Simulation summary

PbCsCl3 [I4/mcm] by LDA => volume 32.2 Å³ per atom [expt.: PbCsCl3 (Pm-3m): volume 35.22 Å³/atom (diffraction)]
cubic PbCsBr3, biaxially strained by +0.75% in the (001) plane by AM05 => volume 42.7 Å³ per atom [expt.: unstrained PbCsBr3 (Pm-3m): volume 40.45 Å³/atom (diffraction)]
NbZrSi2O8 [I-4m2], +1.5% biaxial strain in the (110) plane by PET-OMAD-S (machine-learned potential) => volume 10.8 Å³ per atom
NiRuZrSi2 [I-4m2] by MACE-MPA-0 (machine-learned potential) => volume 14.7 Å³ per atom
RuSTe [Cm] by PBE => volume 21.2 Å³ per atom
InBSb2 [P3m1], at 6 GPa by PBE => volume 22.8 Å³ per atom
WSSe [P-6m2] by PBE+D3(BJ) => volume 18.6 Å³ per atom
NbTi3 [Imm2], biaxially strained by -2% in the (100) plane by PET-OMAD-S (machine-learned potential) => volume 16.6 Å³ per atom
BiSb3SeTe5 [Cm] by LDA => volume 30.6 Å³ per atom
Bi2Ag4Ca [R-3m] by PBE => volume 23.8 Å³ per atom
Au [Fm-3m] by rSCAN => volume 17.8 Å³ per atom [expt.: volume 16.88 Å³/atom (293 K, diffraction)]
Ir3La [R-3m], biaxially strained by -1.6% in the (0001) plane by PET-MAD-S 1.6 (machine-learned potential) => volume 18.3 Å³ per atom